ordered Sc0.5Al0.5N (R-3m, No. 166), +1% strain applied along the [11-20] axis; DFT (PBEsol); lowest optical phonon frequency at Γ (imaginary shown as negative): 211.5 cm-1
LiAg3H4F8 (R-3m, No. 166), 3 GPa; DFT-LDA; calculated direct band gap: 1.553 eV
RbMgScN2 (P-4m2, No. 115); DFT (PBE); static dielectric constant ε_0: 12.5
HgZnSSe (R3m, No. 160); DFT-LDA (remark: doubtful: the gap is so narrow that the bands may be crossed or inverted); calculated direct band gap: 0.121 eV
Ga3SbAs2 (I-4m2, No. 119); PET-OMat-S (machine-learned potential); volume: 25.8 Å^3/atom
cubic perovskite YAlO3; AM05; effective mass of electrons: 0.44 m_e
Co3PdNi2 (P3m1, No. 156); DFT (PBEsol); volume: 11.3 Å^3/atom
MgMnF4 (P4/mmm, No. 123); DFT (PBE); highest zone-center phonon frequency of the computed cell: 433.1 cm-1; largest local spin magnetic moment μ_spin: 4.327 μ_B
TiMn2 (P63/mmc, No. 194), +2% equibiaxial strain in (0001); DFT (PBEsol); strain perpendicular to the (0001) plane: -1.899 %
ZnV2P4O14 (P-1, No. 2); DFT (PBE); enthalpy of formation: -2.13 eV atom⁻¹
VSe (Cmcm, No. 63); DFT (PBEsol); cell length a: 3.775 angstrom; b: 5.939 angstrom; lattice parameter c: 5.942 angstrom; calculated density: 6.478 g cm⁻³; mean NN distance: 2.549 angstrom
Zr5SiN8 (R-3m, No. 166); PET-MAD-S 1.6 (machine-learned potential); bulk modulus B: 208 GPa
4H-ZnS, initial space group P63mc; TPSS (remark: doubtful: it includes the strain energy of another functional's geometry); enthalpy of formation: -0.78 eV atom⁻¹ [experiment: ZnS (zinc blende, F-43m): formation enthalpy -203 kJ/mol (298 K)]
ScTiFeCo3 (P63/mmc); DFT (PBE); magnetic moment per atom: 0.63 Bohr magnetons per atom
LaYAl2O6 (P4/mmm), +1.6% uniaxial strain along [001]; PBE0@PBE; calculated direct band gap: 5.545 eV
MnTe (Cmcm), +1.2% uniaxial strain along [010]; rev-vdW-DF2; calculated electronic band gap: 0.00 eV [experiment: unstrained MnTe (NiAs type, P63/mmc): optical gap 1.3 eV (approximate value)]
MnBi2Se2Te2, 2D sheet; WC; magnetic moment per atom: 0.71 Bohr magnetons per atom
rock-salt HfN (Fm-3m); DFT (PBEsol); Poisson's ratio ν_H in the Hill approximation: 0.257; polycrystalline longitudinal elastic wave velocity v_l: 6.073 km s⁻¹; speed of sound (shear waves, polycrystal): 3.473 km s⁻¹; Debye temperature from elastic constants: 511.7 K [experiment: Poisson's ratio 0.25 (cubic), Debye temperature 291 K (NaCl type, 298 K, diffraction, X-ray Debye-Waller factors)]
TaGa (P4/mmm, No. 123); DFT (PBEsol); lowest optical phonon frequency at Γ (imaginary shown as negative): 127.1 cm-1
Cs2PbZnBr6 (Pmm2, No. 25); DFT-LDA; calculated direct band gap: 1.901 eV
NiWMoAl (F-43m, No. 216); DFT (PBE); Debye temperature from elastic constants: 291.7 K
Co2NiSn6 (P-3m1, No. 164); DFT-LDA; electronic density of states near the Fermi level (within about 0.2 eV): 0.370 states/eV per atom
MoNbSe4 (P-6m2), +1.6% biaxial strain in the (0001) plane; GFN1-xTB (tight binding); electronic density of states near the Fermi level (within about 0.2 eV): 0.831 states/eV per atom; energy difference ΔE with respect to the unstrained lattice: 4.289 meV per atom; average in-plane stress (tensile positive): 2.108 GPa
ordered Ge0.25Si0.75 (C2/m, No. 12), 4 GPa; Tersoff (force field) (remark: without LO-TO splitting); ω_max(Γ): 559 cm-1 [experiment: Ge0.25Si0.75 (diamond-type random alloy, Fd-3m): highest zone-centre phonon 502 cm⁻¹ (film, 300 K, Raman scattering)]